Calculated properties

[PBEsol] Ga₂Pt₄Ca [P4₂/mnm]: volume = 17 Å³ per atom
[r²SCAN+rVV10] Ni2ZrTe3 [P21/m]: volume = 24 Å³ per atom
[r2SCAN] α-CoV2O6 [C2/m]: volume = 11 Å³ per atom; vs measured: CoV2O6 (C2): volume = 11.12 Å³/atom (diffraction)
[r²SCAN+rVV10] AlCdSbTe [R3m]: volume = 32 Å³ per atom
[r²SCAN+rVV10] NaTaO3 [C2/m]: volume = 14 Å³ per atom; vs measured: NaTaO3 (Pnma): volume = 12.54 Å³/atom (diffraction)
[r2SCAN] Li6Si [R-3m]: volume = 17 Å³ per atom
[r2SCAN] Ag₂Pu [P6/mmm]: volume = 21 Å³ per atom
[r2SCAN] SnV₂C MAX phase, non-spin-polarized: volume = 14 Å³ per atom
[r2SCAN] Ti₃Zr₁₂Pb₁₆AgO₄₈ [P1]: volume = 14 Å³ per atom
[r2SCAN] CuIr₃₁ [Pm3̄m], non-spin-polarized: volume = 14 Å³ per atom
[r2SCAN] tantalum nitride [Fmmm], non-spin-polarized: volume = 11 Å³ per atom; vs measured: TaN (P6/mmm): volume = 11.31 Å³/atom (diffraction)
[r2SCAN] VHf₅Ba₂₄O₃₆ [P1̄]: volume = 18 Å³ per atom
[r²SCAN+rVV10] D03 WTa₃ [Fm3̄m]: volume = 17 Å³ per atom
[r²SCANh] calcium indate [Fd3̄m]: volume = 14 Å³ per atom
[r2SCAN] Sr2PtZn3 [Cm]: volume = 24 Å³ per atom
[r2SCAN] Nb₃NiSe₆ [P6₃22]: volume = 20 Å³ per atom
[r2SCAN] Mg2Ir5AlB2 [P4/mbm]: volume = 13 Å³ per atom
[r2SCAN] Ag7InAl8S16 [I-4]: volume = 22 Å³ per atom
[r2SCAN] Tl₃Ho₅ [P6₃/mcm]: volume = 28 Å³ per atom
[r²SCAN+rVV10] Ag5Hg [Cmmm]: volume = 18 Å³ per atom
[r2SCAN] KYRuH6 [F-43m]: volume = 11 Å³ per atom
[r2SCAN] PtSc₂As [P2₁/m]: volume = 19 Å³ per atom
[HSEsol] PbMg3Cd8Te12 [P1]: volume = 35 Å³ per atom
[r²SCAN+U] CrSiF₆ [P1̄]: volume = 12 Å³ per atom
[HSE06] Sr5Sn2P6 [Pbam]: volume = 27 Å³ per atom
[r2SCAN] CaBi4O8 [P-1]: volume = 17 Å³ per atom
[r2SCAN] HfTa3N6 [P21/m]: volume = 11 Å³ per atom
[r2SCAN] SnAg₄P₁₀ [R3m]: volume = 20 Å³ per atom
[r²SCAN+rVV10] InTm₂Te [Cmcm]: volume = 27 Å³ per atom
[OFR2] Hf5Si4 [P41212]: volume = 17 Å³ per atom
[r²SCAN+rVV10] IrNi₂ [Cmcm]: volume = 12 Å³ per atom
[r2SCAN] Sr14Nb12O42N [P1], no spin: volume = 13 Å³ per atom